Computed values

When MoGeSi [I4mm, tetragonal] is calculated with DFT-PBEsol, the unit cell dimension a is 3.244 angstrom and the cell length c is 8.005 angstrom. We ran PBE+D3(BJ) on SbGaSe$_2$Te [Cm, monoclinic] and found that its unit cell dimension a is 18.89 angstrom, its lattice parameter b is 3.933 angstrom, its cell length c is 6.914 angstrom, its mass per unit volume is 6.207 g/cc, its average nearest-neighbor distance is 2.739 angstrom and its lattice parameter β (conventional cell) is 96.38 degrees. We ran DFT-r2SCAN on SnGe [P3m1] and found that its unit cell dimension a is 4.329 angstrom and its cell length c is 7.113 angstrom. We ran PBE+D3(BJ) on substitutional P on the Se site (site 2 of 3) in Sn$_2$TiSe$_6$ [P$\bar{3}$m1, trigonal] (4.17% P) and found that its unit cell dimension a is 3.748 angstrom, its cell length c is 17.64 angstrom, its doped-site bond distance d$_{avg}$, averaged over the 3 nearest neighbours is 2.438 angstrom and its per-atom volume change ΔV/V$_0$ is -1.041 %. We ran DFT-PBE on Sn$_2$GeSi$_3$N$_8$ [Pm, monoclinic] and found that its unit cell dimension a is 8.127 angstrom, its lattice parameter b is 3.114 angstrom, its cell length c is 8.243 angstrom and its lattice parameter β (conventional cell) is 119.3 degrees. We ran DFT-PBEsol on In substituting for Ge (site 5 of 6) in Ge3Si5 [R3m] (1 in 18) and found that its unit cell dimension a is 3.912 angstrom, its cell length c is 77.06 angstrom, its doped-site bond distance d$_{avg}$, averaged over the 4 nearest neighbours is 2.552 angstrom and its per-atom volume change ΔV/V$_0$ is 0.820 %. We ran DFT-PBE on Zr substituting for Hf in HfSnO4 [I41/amd] (1 in 4) and found that its unit cell dimension a is 6.836 angstrom, its cell length c is 6.873 angstrom, its doped-site bond distance d$_{avg}$, averaged over the 8 nearest neighbours is 2.257 angstrom and its per-atom volume change ΔV/V$_0$ is 0.271 %. When substitutional N on the O site (site 1 of 4) in CuCdMg$_4$O$_6$ [P2/m, monoclinic] (4.17% N) is calculated with DFT (LDA), the unit cell dimension a is 5.261 angstrom, the lattice parameter b is 2.978 angstrom, the cell length c is 7.501 angstrom, the doped-site bond distance d$_{avg}$, averaged over the 5 nearest neighbours is 2.111 angstrom and the per-atom volume change ΔV/V$_0$ is 0.159 %. When ordered Mg$_{0.8}$Cd$_{0.2}$S [I$\bar{4}$m2, tetragonal] is calculated with DFT-PBEsol, the unit cell dimension a is 4.029 angstrom, the cell length c is 28.29 angstrom, the mass per unit volume is 2.675 g/cc, the average nearest-neighbor distance is 2.453 angstrom and the minimum interatomic distance is 2.442 angstrom. When substitutional As on the Se site (6-fold site) in a sheet of Sb$_2$SeTe$_2$ (1 in 4) is calculated with DFT (LDA), the unit cell dimension a is 4.110 angstrom, the lattice parameter b is 7.122 angstrom, the vertical distance between the top and bottom atoms is 7.211 angstrom, the doped-site bond distance d$_{avg}$, averaged over the 6 nearest neighbours is 2.929 angstrom and the relative change in area per atom is -0.821 %. When substitutional Pb on the Li site in rock-salt lithium chloride [Fm$\bar{3}$m, cubic] (1 in 16) is calculated with DFT-PBEsol, the unit cell dimension a is 5.207 angstrom, the doped-site bond distance d$_{avg}$, averaged over the 6 nearest neighbours is 2.894 angstrom and the per-atom volume change ΔV/V$_0$ is 8.827 %. We ran DFT-PBE on In substituting for Zn in B2 AuZn [Pm-3m] (1 in 16) and found that its unit cell dimension a is 3.205 angstrom, its doped-site bond distance d$_{avg}$, averaged over the 8 nearest neighbours is 2.868 angstrom and its per-atom volume change ΔV/V$_0$ is 1.775 %. When cubic perovskite NiCaH$_3$ is calculated with DFT-PBEsol, the unit cell dimension a is 3.482 angstrom. Experimentally, it has a = 3.553 Å (powder XRD). When ReNbSi$_4$ [P$\bar{1}$, triclinic] is calculated with DFT-PBE, the unit cell dimension a is 3.229 angstrom, the lattice parameter b is 4.574 angstrom, the cell length c is 6.495 angstrom, the mass per unit volume is 7.810 g/cc, the average nearest-neighbor distance is 2.634 angstrom and the average distance d$_{avg}$ from Nb to the 10 nearest atoms is 2.648 angstrom. When substitutional Mo on the Ta site in NbTaO$_5$ [Pmc2$_1$, orthorhombic] (1 in 4) is calculated with DFT-PBEsol, the unit cell dimension a is 3.544 angstrom, the lattice parameter b is 11.97 angstrom, the cell length c is 5.650 angstrom, the doped-site bond distance d$_{avg}$, averaged over the 5 nearest neighbours is 1.883 angstrom and the per-atom volume change ΔV/V$_0$ is -0.921 %. We ran DFT-PBEsol on substitutional Fe on the Ga site in wurtzite gallium monoarsenide [P6$_3$mc, hexagonal] (25% Fe) (remark: doubtful) and found that its unit cell dimension a is 3.942 angstrom, its cell length c is 6.520 angstrom and its doped-site bond distance d$_{avg}$, averaged over the 4 nearest neighbours is 2.365 angstrom. When substitutional Cl on the Se site in SnPbSeTe [R3m, rhombohedral] (14.3% Cl) is calculated with DFT-r2SCAN, the unit cell dimension a is 4.461 angstrom, the doped-site bond distance d$_{avg}$, averaged over the 6 nearest neighbours is 3.227 angstrom and the per-atom volume change ΔV/V$_0$ is 2.243 %. We ran DFT-r2SCAN on substitutional Al on the Hg site (next to 3 Se and 1 Te) in ordered HgSe$_{0.5}$Te$_{0.5}$ [R3m, rhombohedral] (1 in 14) and found that its unit cell dimension a is 4.506 angstrom, its cell length c is 22.08 angstrom, its doped-site bond distance d$_{avg}$, averaged over the 4 nearest neighbours is 2.502 angstrom and its per-atom volume change ΔV/V$_0$ is -0.759 %. When substitutional Cl on the N site (site 2 of 4) in MoW$_6$N$_7$ [P$\bar{6}$m2, hexagonal] (4.76% Cl) is calculated with DFT-r2SCAN, the unit cell dimension a is 2.870 angstrom, the cell length c is 20.56 angstrom, the doped-site bond distance d$_{avg}$, averaged over the 6 nearest neighbours is 2.493 angstrom and the per-atom volume change ΔV/V$_0$ is 2.964 %. When TiHfPb$_2$O$_6$ [Pmm2, orthorhombic] is calculated with DFT-PBE, the unit cell dimension a is 4.054 angstrom, the lattice parameter b is 8.012 angstrom and the cell length c is 4.287 angstrom. When the point defect P_Te (site 1 of 2) in Cd₃SSeTe [P3m1, trigonal] (x_P = 25%) is calculated with DFT-PBEsol, the unit cell dimension a is 4.276 angstrom, the cell length c is 21.32 angstrom, the doped-site bond distance d$_{avg}$, averaged over the 4 nearest neighbours is 2.554 angstrom and the per-atom volume change ΔV/V$_0$ is -2.835 %. When a sheet of AlCl₃ is calculated with DFT-r2SCAN, the unit cell dimension a is 5.946 angstrom and the vertical distance between the top and bottom atoms is 2.651 angstrom. We ran PBE+D3(BJ) on BiSbTe3 [P2/m] and found that its unit cell dimension a is 7.496 angstrom, its lattice parameter b is 4.318 angstrom, its cell length c is 10.34 angstrom, its mass per unit volume is 7.302 g/cc, its average nearest-neighbor distance is 3.047 angstrom and its lattice parameter β (conventional cell) is 104.0 degrees. We ran DFT-PBEsol on Al$_3$InZn$_2$O$_8$ [P1, triclinic] and found that its unit cell dimension a is 3.148 angstrom, its lattice parameter b is 5.498 angstrom and its cell length c is 8.676 angstrom. When substitutional Sn on the P site (site 2 of 6) in Al$_5$GaP$_6$ [Cm, monoclinic] (1 in 18) is calculated with DFT-PBE, the unit cell dimension a is 14.59 angstrom, the lattice parameter b is 3.904 angstrom, the cell length c is 9.351 angstrom, the doped-site bond distance d$_{avg}$, averaged over the 4 nearest neighbours is 2.611 angstrom and the per-atom volume change ΔV/V$_0$ is 2.177 %. When Cr2S3 [R-3] is calculated with DFT-PBEsol, the unit cell dimension a is 5.788 angstrom and the cell length c is 16.26 angstrom. In the lab, it shows a = 5.938, c = 16.675 Å (rhombohedral). When In$_3$N$_2$As [P6$_3$mc, hexagonal] is calculated with DFT-PBE, the unit cell dimension a is 3.772 angstrom and the cell length c is 19.32 angstrom. We ran DFT-PBEsol on substitutional Ga on the Sn site in Heusler SnFe$_2$Ti [Fm$\bar{3}$m, cubic] (1 in 8) and found that its unit cell dimension a is 5.933 angstrom, its doped-site bond distance d$_{avg}$, averaged over the 8 nearest neighbours is 2.519 angstrom and its per-atom volume change ΔV/V$_0$ is -1.297 %. We ran DFT-PBEsol on substitutional I on the Se site in SnGeSeTe [R3m, rhombohedral] (25% I) and found that its unit cell dimension a is 4.152 angstrom, its cell length c is 21.89 angstrom, its doped-site bond distance d$_{avg}$, averaged over the 6 nearest neighbours is 3.085 angstrom and its per-atom volume change ΔV/V$_0$ is 3.847 %. We ran DFT (LDA) on Bi substituting for Si (site 2 of 2) in GeSi5N8 [I-4] (1 in 10) and found that its unit cell dimension a is 6.560 angstrom, its cell length c is 6.710 angstrom, its doped-site bond distance d$_{avg}$, averaged over the 4 nearest neighbours is 2.176 angstrom and its per-atom volume change ΔV/V$_0$ is 5.947 %. We ran DFT-PBEsol on substitutional Bi on the Te site in ZnCd$_2$MgTe$_4$ [I$\bar{4}$, tetragonal] (6.25% Bi) and found that its unit cell dimension a is 6.366 angstrom, its cell length c is 12.84 angstrom, its doped-site bond distance d$_{avg}$, averaged over the 4 nearest neighbours is 2.812 angstrom and its per-atom volume change ΔV/V$_0$ is 0.630 %. We ran DFT (LDA) on W substituting for Mo (site 2 of 2) in MoN [P63/mmc] (1 in 16) and found that its unit cell dimension a is 2.822 angstrom, its cell length c is 11.26 angstrom, its doped-site bond distance d$_{avg}$, averaged over the 6 nearest neighbours is 2.175 angstrom and its per-atom volume change ΔV/V$_0$ is 0.120 %.